{"formula": "rock-salt YN", "sg": "Fm-3m", "case": "+1.6% biaxial strain in the (110) plane, other dimensions held", "xc": "revM06", "calculated VBM–CBM gap [eV]": 2.73, "observed": "unstrained YN (Fm-3m): band gap = 1.5 eV"}
{"formula": "Cu4Al2InBS8", "sg": "C2", "case": "ε_biax = -1% in the (001) plane", "xc": "DD-r2SCANH", "calculated VBM–CBM gap [eV]": 2.72}
{"formula": "Pr2Zr2O5S2", "sg": "I4/mmm", "case": "external pressure of 10 GPa", "xc": "HSE", "calculated VBM–CBM gap [eV]": 2.75}
{"formula": "M'-YTaO4", "sg": "P2/c", "xc": "HSE", "calculated VBM–CBM gap [eV]": 5.76, "observed": "band gap = 5.1 eV (powder, absorption edge and luminescence excitation)"}
{"formula": "Ni4Mo3WS16", "sg": "C2", "xc": "BEEF-vdW", "calculated VBM–CBM gap [eV]": 0.00}
{"formula": "GeSi9C2", "sg": "P3m1", "xc": "HSE", "calculated VBM–CBM gap [eV]": 0.00}
{"formula": "In4N2AsSb", "sg": "P-4m2", "case": "uniaxially strained by +0.5% along [100]", "xc": "r²SCAN", "calculated VBM–CBM gap [eV]": 0.00}
{"formula": "Zr2HfWN4", "sg": "C2/m", "xc": "OFR2", "calculated VBM–CBM gap [eV]": 0.00}
{"formula": "BaZnO2", "sg": "P3121", "case": "-1.6% biaxial strain in the (10-10) plane", "xc": "HSE", "calculated VBM–CBM gap [eV]": 4.03}
{"formula": "WRu4Al3", "sg": "I4/mmm", "xc": "TPSS", "calculated VBM–CBM gap [eV]": 0.00}
{"formula": "LaNi2Ge", "sg": "Cmcm", "xc": "HSE", "calculated VBM–CBM gap [eV]": 0.00}
{"formula": "HfSeBr2", "sg": "R3m", "xc": "RS-DDH", "calculated VBM–CBM gap [eV]": 3.49}
{"formula": "CeIr2P2", "sg": "I4/mmm", "xc": "GGA-PBEsol", "calculated VBM–CBM gap [eV]": 0.00}
{"formula": "Y2Au4In3", "sg": "P-3m1", "xc": "vdW-DF3-opt1", "calculated VBM–CBM gap [eV]": 0.00}
{"formula": "YAuO3", "sg": "R-3c", "xc": "HSE", "calculated VBM–CBM gap [eV]": 0.00}
{"formula": "Ba2BiSb3S8", "sg": "Cm", "xc": "HSE06+D3(BJ)", "calculated VBM–CBM gap [eV]": 1.66}
{"formula": "Bi2CN2O2", "sg": "P-3m1", "case": "ε_biax = -1.2% in the (10-10) plane", "xc": "HSE", "calculated VBM–CBM gap [eV]": 2.88}
{"formula": "AgBC4N4", "sg": "P-43m", "case": "ε_biax = +1.6% in the (001) plane", "xc": "HSE12", "calculated VBM–CBM gap [eV]": 6.52}
{"formula": "NbMoCu3Al3", "sg": "Pmm2", "xc": "LDA", "calculated VBM–CBM gap [eV]": 0.00}
{"formula": "CoNiAgCu", "sg": "Pmm2", "case": "+1% uniaxial strain along [001]", "xc": "HSE", "calculated VBM–CBM gap [eV]": 0.00}
{"formula": "Au3NbS3Se", "sg": "R3m", "xc": "WC", "calculated VBM–CBM gap [eV]": 0.43}
{"formula": "C8H7IO2Ru", "sg": "P-1", "xc": "optB88-vdW", "calculated VBM–CBM gap [eV]": 2.21}
{"formula": "Ag2ZnO4", "sg": "Fd-3m", "case": "with the lattice vectors of Cu2ZnO4", "xc": "HSE12s", "remark": "doubtful: a missing or small moment may come from starting with too little spin, or none", "calculated VBM–CBM gap [eV]": 0.00}
{"formula": "MgPtNiIn", "sg": "F-43m", "xc": "WC+SOC", "calculated VBM–CBM gap [eV]": 0.00}
{"formula": "Ga7P4As3", "sg": "R3m", "case": "with the lattice vectors of In7P4As3", "xc": "PBE0-1/3", "calculated VBM–CBM gap [eV]": 0.96}
{"formula": "In2AlSb3", "sg": "I4/mmm", "xc": "r²SCAN", "calculated VBM–CBM gap [eV]": 0.00}
{"formula": "CoMn2TaO6", "sg": "P1", "xc": "r²SCAN", "calculated VBM–CBM gap [eV]": 0.30}
{"formula": "SrCaCuN", "sg": "Cmcm", "xc": "HISS+SOC", "calculated VBM–CBM gap [eV]": 0.00}
{"formula": "Y2RePt3Si4", "sg": "P-4m2", "xc": "r²SCAN", "calculated VBM–CBM gap [eV]": 0.00}
{"formula": "ZnSiSbP", "sg": "I2_12_12_1", "case": "with the lattice vectors of ZnSiSbAs", "xc": "r2SCAN0", "calculated VBM–CBM gap [eV]": 1.88}
{"formula": "Y6WO12", "sg": "R-3", "xc": "B3PW91", "calculated VBM–CBM gap [eV]": 4.78}
{"formula": "Nb2Mo5", "sg": "C2/m", "xc": "HISS", "calculated VBM–CBM gap [eV]": 0.00}